Simulation summary

| compound | symmetry | functional | result | measured |
|---|---|---|---|---|
| Co | Fm-3m | GGA-PBEsol | elastic constant C44 162.9 GPa; largest spin moment on one atom 1.631 μB; Poisson's ratio (Hill average) 0.295; longitudinal speed of sound in a polycrystal 6.467 km/s; transverse speed of sound in a polycrystal 3.488 km/s; elastic Debye temperature 531.1 K | C44 92 GPa (298 K), Poisson's ratio 0.337 (β (fcc), 298 K), Debye temperature 410 K (cubic); Co (P63/mmc): transverse speed of sound 3.1 km/s (293 K); Co (cubic close-packed (fcc), nanocrystalline, Fm-3m): ordered moment 1.8 μB (film, 21.6 nm, for Co, 300 K, SQUID magnetometry); Co (hcp, P63/mmc): longitudinal speed of sound 5730 m/s (293 K) |
| MnCoAs | P4/nmm | MACE-MPA-0 (machine-learned potential) | elastic constant C44 40.16 GPa; Poisson's ratio (Hill average) 0.306; longitudinal speed of sound in a polycrystal 4.967 km/s; transverse speed of sound in a polycrystal 2.625 km/s; elastic Debye temperature 365.1 K | - |
| Ta2CSi | R-3m | PET-MAD-S 1.6 (machine-learned potential) | elastic constant C44 87.24 GPa; Poisson's ratio (Hill average) 0.326; longitudinal speed of sound in a polycrystal 5.094 km/s; transverse speed of sound in a polycrystal 2.591 km/s; elastic Debye temperature 360.9 K | - |
| TaCu | R-3m | PET-OMat-S (machine-learned potential) | elastic constant C44 50.50 GPa | - |
| Cd2ZnTe3 | I-4m2 | Stillinger-Weber (force field) | elastic constant C44 21.75 GPa; Poisson's ratio (Hill average) 0.312; longitudinal speed of sound in a polycrystal 3.525 km/s; transverse speed of sound in a polycrystal 1.844 km/s; elastic Debye temperature 193.5 K | - |
| Ta2NbW2C5 | R-3m | PET-MAD-S 1.6 (machine-learned potential) | elastic constant C44 194.9 GPa; Poisson's ratio (Hill average) 0.282; longitudinal speed of sound in a polycrystal 5.895 km/s; transverse speed of sound in a polycrystal 3.250 km/s; elastic Debye temperature 487.2 K | - |
| silver | - | r2SCAN meta-GGA | elastic constant C44 45.84 GPa; Poisson's ratio (Hill average) 0.369; longitudinal speed of sound in a polycrystal 3.737 km/s; transverse speed of sound in a polycrystal 1.702 km/s; elastic Debye temperature 220.8 K | C44 46.1 GPa, Poisson's ratio 0.37 (fcc), longitudinal speed of sound 3704 m/s (293 K), transverse speed of sound 1.6 km/s (isotropic), Debye temperature 226 K (from elastic constants, T to 0 K) |
| ordered Mg0.8Zn0.2O | R-3m | SevenNet-0 (machine-learned potential) | elastic constant C44 70.06 GPa; Poisson's ratio (Hill average) 0.261; longitudinal speed of sound in a polycrystal 7.773 km/s; transverse speed of sound in a polycrystal 4.421 km/s; elastic Debye temperature 684.9 K | - |
| CdZn4S3Se2 | R3m | PET-MAD-S 1.6 (machine-learned potential) | elastic constant C44 22.63 GPa; Poisson's ratio (Hill average) 0.317; longitudinal speed of sound in a polycrystal 4.628 km/s; transverse speed of sound in a polycrystal 2.396 km/s; elastic Debye temperature 285.3 K | - |
| NbWB4 | P-6m2 | PET-OMat-S (machine-learned potential) | elastic constant C44 214.5 GPa | - |
| LaLuAl2O6 | P4/mmm | MACE-MPA-0+D3(BJ) (machine-learned potential) | elastic constant C44 139.6 GPa | - |
| Fe8Co7Pt | P4/mmm | EAM (force field) | elastic constant C44 128.2 GPa; Poisson's ratio (Hill average) 0.338 | - |
| ordered Al0.5In1.5O3 | R3 | SevenNet-0+D3(BJ) (machine-learned potential) | elastic constant C44 62.73 GPa; Poisson's ratio (Hill average) 0.324; longitudinal speed of sound in a polycrystal 6.208 km/s; transverse speed of sound in a polycrystal 3.170 km/s; elastic Debye temperature 464.6 K | - |
| ordered Sc0.6In0.4N | I4/mmm | PET-OMAD-S (machine-learned potential) | elastic constant C44 126.0 GPa; Poisson's ratio (Hill average) 0.234; longitudinal speed of sound in a polycrystal 7.537 km/s; transverse speed of sound in a polycrystal 4.442 km/s; elastic Debye temperature 645.0 K | - |
| KBiHf2O6 | P4/mmm | MACE-MPA-0 (machine-learned potential) | elastic constant C44 39.80 GPa; Poisson's ratio (Hill average) 0.328; longitudinal speed of sound in a polycrystal 5.532 km/s; transverse speed of sound in a polycrystal 2.796 km/s; elastic Debye temperature 386.6 K | - |
| Ni2Bi3 | P-3m1 | PET-OMat-S (machine-learned potential) | elastic constant C44 17.91 GPa; Poisson's ratio (Hill average) 0.427; longitudinal speed of sound in a polycrystal 2.628 km/s; transverse speed of sound in a polycrystal 0.940 km/s; elastic Debye temperature 111.7 K | - |